Calculated properties

Task: estimate the a learned potential (on structures that it relaxed and DFT didn't) result for Li3Bi3Te2O12 in Ia-3d, cubic (ion: O, by: vacancy, directions: 1).
Answer: migration barrier for O by vacancies along the easiest path, by a learned potential 1.34 eV

Task: estimate the r2SCAN with spin-orbit coupling result for LaIrO3 in Pnma.
Answer: inversion energy by r2SCAN (negative if inverted) 1.75 eV

Task: estimate the DFT (r2SCAN) result for Li2TiN2 in I4_1/acd, tetragonal.
Answer: bulk modulus 77 GPa

Task: estimate the r2SCAN+U result for Bi14Mg3Ni5As2O48 in P2, monoclinic.
Answer: shear modulus 71 GPa and Young's modulus 184 GPa

Q: What does r2SCAN, against HSE06's band edges give for the point defect H_i in vaterite-type yttrium borate in C2/c, monoclinic?
A: The defect's donor level, below the conduction-band bottom is 3.06 eV, the defect's acceptor level, above the valence-band top is 4.13 eV, the defect's deepest level, from the nearer band edge is 3.06 eV and the formation energy of interstitial H⁺ at the valence-band top, from H2 gas is -1.82 eV.

Task: estimate the hybrid DFT (HSE06) result for CsBeAlTe3 in C2/c, monoclinic.
Answer: calculated band gap 2.8 eV

Q: What does DFT (r2SCAN) give for Ba5PbBi6O17F in P1, triclinic?
A: The formation energy is -1.9 eV per atom.

Q: What does DFT (r2SCAN) give for a (001)-oriented Nb5CoGa2 surface in I4/mcm, tetragonal?
A: The surface energy is 2.3 J/m².

Q: What does hybrid DFT (HSE06) give for ordered Cd0.5Zn0.5SnO3 in R3, rhombohedral?
A: The calculated band gap is 2.7 eV.

Task: estimate the DFT (r2SCAN) result for the (10-10) surface of BeTiN2 in P63mc.
Answer: surface energy 1.3 J/m²

Q: What does DFT (r2SCAN) give for ordered Zr0.5Ti0.5O2 in P2/c, monoclinic?
A: The shear modulus is 87 GPa and the Young's modulus is 229 GPa.
Experiment gives Zr0.5Ti0.5O2 (alloy, Pbcn) a Young's modulus of 161 GPa (impulse excitation on ceramics of several porosities).

Q: What does DFT (r2SCAN) give for La16Au24Al7I in Cm?
A: The density is 10.30 g/cm³, the energy above competing phases is 27 meV/atom, the cohesive energy is 4.44 eV/atom and the states at Fermi level is 0.58 per eV per atom.

Q: What does r2SCAN+U+rVV10 give for the (2-1-16) surface of PbTi2Si2O(PO4)6 in R-3 (remark: a learned potential puts a cut that couldn't be used 0.23 J/m² lower)?
A: The semilocal ionisation energy is 9.27 eV and the semilocal electron affinity is 6.09 eV.

Q: What does DFT (r2SCAN) give for T′-phase lanthanum cuprate?
A: The magnetic moment is 0.0 μB per atom.

Task: estimate the r2SCAN+rVV10 result for ZnBePN3 in Cc, monoclinic.
Answer: volume 9 Å³ per atom

Task: estimate the DFT (r2SCAN) result for perovskite CaRhO3.
Answer: formation energy -1.9 eV per atom

Q: What does DFT (r2SCAN) give for Sr3GeO5 in P4/ncc, tetragonal?
A: The formation energy is -2.8 eV per atom.

Q: What does DFT (r2SCAN) give for Nb7Ru6B8 in Immm, orthorhombic?
A: The shear modulus is 131 GPa and the Young's modulus is 338 GPa.

Q: What does a fit to the RPA's screening (on r2SCAN's bands) give for GeSeS in P21/c?
A: The inverse range of the screening is 1.16 Å⁻¹.

Q: What does r2SCAN+rVV10 give for Ca3Sc8In3S16 in P63/mmc?
A: The magnetic moment is 0.0 μB per atom.

Task: estimate the DFT (r2SCAN) result for the (111) surface of sulvanite Cu3NbS4 in P-43m (remark: may be polar).
Answer: surface energy 0.7 J/m²

Task: estimate the r2SCAN+rVV10 result for a neutral Ag vacancy in AgZnInTe3 in Cm (Ag-rich).
Answer: formation energy 0.3 eV

Task: estimate the r2SCAN+U result for Ce3(PO4)4 in P-1, triclinic.
Answer: formation energy -3.0 eV per atom

Task: estimate the DFT (r2SCAN) result for Li2Mg3W5N10 in Cmcm, orthorhombic.
Answer: magnetic moment 0.0 μB per atom